Calculated properties

HSE06 predicts that Rb3KGa4O8 in P21/c has a calculated lowest direct bandgap of 4.97 eV.

r²SCAN predicts that K2Si4O9 in C2/m has a V/N of 16 Å3/atom. In the lab, K2Si4O9 (P63/m) shows a volume of 12.00 Å³/atom (diffraction).

HSE06 predicts that AlGeO3 in P-31m has a formation energy of -2.3 eV per atom.

r2SCAN+rVV10 gives BeAl5C2N3 in R3m a magnetic moment of 0.0 μB per atom.

r²SCAN gives α-LaB3O6 a shear modulus μ of 56 GPa and a Young's modulus of elasticity of 147 GPa.

strained cells' stresses (r2SCAN) gives Ba2CeCd2As4 in R-3m (temperature: 600, bands: hse06, carriers: holes, doping: 19) a P-wave modulus (AMSET input) of 93 GPa.

PBEsol predicts that a (001)-oriented SrCa4Se3 surface in I4mm has a γ_surf of 0.3 J m⁻².

r2SCAN+rVV10 gives As2S3 in C2 a shear modulus μ of 12 GPa and a Young's modulus of elasticity of 29 GPa. In the lab, As2S3 (amorphous) shows a shear modulus of 6.1 GPa and a Young's modulus of 15.9 GPa (298 K).

r2SCAN+rVV10 predicts that In4Te5 in P-3m1 has a crystallographic density D_x of 6.60 g/cm3, an energy above the lowest-energy combination of other phases of 25 meV atom⁻¹, a cohesive energy (E_coh) of 2.97 eV per atom and a DOS(E_F) of 0.21 per eV per atom.

r²SCAN gives Sn13O24 in P42/m a bulk modulus B of 152 GPa.

r²SCAN predicts that Na5Mg3SbN in P4mm (wavelength: 800, thickness: 10) has a lowest of the three principal plasma energies of 0.92 eV, a median-to-maximum ratio of the plasma frequencies along the three principal axes of 1, an optical reflectance for 800 nm light of 82 %, a negative of the ratio of the real to the imaginary part of the permittivity at 800 nm of 3.60, a CIE L* of 61 and an a* (CIE 1976 L*a*b*) of 7.

HSE06 predicts that Tl2Ge2O5 in Pbcn has a calculated electronic band gap of 3.3 eV.

the Boltzmann equation for a metal (on r2SCAN's electron-phonon coupling, with PBEsol's spin-orbit correction) predicts that In3SbSe2 in I4/mmm has an electron MFP at 300 K (r²SCAN, incl. SOC correction if any) of 6.2 nm, a r2SCAN electron-phonon resistivity at 300 K, SOC-corrected where applicable of 32.96 μΩ·cm, a ρ(300 K) for 8 nm × 8 nm wire (r2SCAN, SOC-corrected where applicable) of 45.9 μΩ·cm, a Drude relaxation time at 300 K (r2SCAN, with any spin-orbit correction) of 5.2 fs, a resistivity anisotropy ρ_max/ρ_min of 1.64 and a phonon contribution to the resistivity at T = 300 K along the best-conducting axis of 28.65 μΩ·cm.

G0W0@r2SCAN (with r2SCAN's spin-orbit coupling added) gives HgGeS in Cmc21 a smallest direct bandgap in single-shot GW (G₀W₀) with spin–orbit effects of 0.80 eV and a calculated ΔE_g (direct minus fundamental, SOC-corrected G0W0) of 0.00 eV.

r2SCAN+rVV10 gives a (01-15)-oriented CsRbCd2Br6 surface in R32 a γ_surf of 0.3 J m⁻².

HSE06 predicts that ZrWRe2N6 in Amm2 has a calculated electronic band gap of 0.4 eV.

r²SCAN predicts that Mg2SiB2 in P-6m2 has a bulk modulus B of 107 GPa.

r2SCAN, from the Fermi surface gives Ag5Zn3Al3 in R3m a mean plasma energy ħω_p of 6.12 eV.

r²SCAN gives TiSnO3 in P6322 a crystallographic density D_x of 4.43 g/cm3, an energy above the lowest-energy combination of other phases of 11 meV atom⁻¹ and a cohesive energy (E_coh) of 5.84 eV per atom.

Boltzmann equation in r2SCAN+rVV10 predicts that LiY3MgAs4 in R3m (temperature: 300) has a mean phonon thermal conductivity κ_ph at 300 K calculated using r2SCAN with van der Waals corrections of 11.1 W/m-K, a lowest directional κ_L at 300 K (r2SCAN, phonon BTE) of 8.87 W/m-K, a lattice thermal conductivity anisotropy ratio κ_max/κ_min at 300 K (BTE, r2SCAN) of 1.37, an average phonon broadening relative to mode frequency at 300 K from the BTE with the r2SCAN functional of 0.63 % and a fraction of the phonon thermal conductivity carried by interband tunneling at 300 K (r2SCAN BTE) of 0.99 %.

r²SCAN predicts that Zr3BSe2 in P63/mmc has a formation energy of -1.4 eV per atom.

r2SCAN+rVV10 gives GeSbTe in P-3m1 a crystallographic density D_x of 6.03 g/cm3, an energy above the lowest-energy combination of other phases of 36 meV atom⁻¹, a cohesive energy (E_coh) of 3.16 eV per atom and a DOS(E_F) of 0.02 per eV per atom.

Boltzmann equation in PET-MAD, on a structure that the potential relaxed and DFT didn't predicts that Sc2O3 in C2/m (temperature: 300) has a mean lattice thermal conductivity κ_L at 300 K (BTE, machine learning potential) of 8.74 W/m-K, a κ_L along the highest-κ_L direction (BTE, MLIP, 300 K) of 10.79 W/m-K, a lattice thermal conductivity along the least conductive direction at 300 K (BTE, machine-learned potential) of 6.81 W/m-K, a lattice thermal conductivity anisotropy ratio κ_max/κ_min at 300 K (BTE, machine-learned potential) of 1.58, an average isotopically pure lattice thermal conductivity at 300 K (BTE, machine-learning potential) of 8.74 W/m-K and a MLIP-predicted mean relative line width of the phonon modes at 300 K from the Peierls-Boltzmann equation of 2.24 %. Experiment gives Sc2O3 (Ia-3) a thermal conductivity of 17 W/(m K) (polycrystal, 300 K).

r²SCAN predicts that BeAlSiO3N in Pca21 has a magnetic moment of 0.0 μB per atom.

r²SCAN predicts that monoclinic NiP2 has a V/N of 15 Å3/atom. Experimentally, it has a volume of 14.59 Å³/atom (diffraction).

r2SCAN+rVV10 gives a (110)-oriented MgVS2 surface in P4/mmm a valence band maximum below the vacuum level of 4.0 eV.

r²SCAN predicts that a (104)-oriented NiAg5Al2 surface in P4/mmm (non-spin-polarized) has a work function of 4.5 eV.

G0W0@r2SCAN predicts that In2BiSe in I41/amd has a G0W0 electron lifetime at 2 eV of 10.5 fs, a mean free path for inelastic scattering of 2 eV electrons at the G0W0 level of 6.4 nm, a mean free path for inelastic scattering of 5 eV electrons at the G0W0 level of 2.3 nm, a τ_h at 2 eV (G₀W₀) of 7.5 fs and a hot-hole inelastic mean free path λ_h at 2 eV from one-shot GW of 3.9 nm.

r2SCAN+rVV10 predicts that Mg(OH)Br in P63mc has a formation energy of -1.8 eV per atom.

Boltzmann equation in PET-MAD, on a structure that the potential relaxed and DFT didn't gives RbInSn3Ge2 in Cmc21 (temperature: 300) (remark: without scattering by electrons) a κ_L along b at 300 K (BTE, MLIP) of 3.52 W/m-K and a lattice thermal conductivity along the c axis at 300 K (BTE, MLIP) of 2.26 W/m-K.

r²SCAN gives YMg7 in P-6m2 a V/N of 24 Å3/atom.

r²SCAN gives a (111)-oriented Co3Ni surface in Pm-3m a work function of 5.0 eV.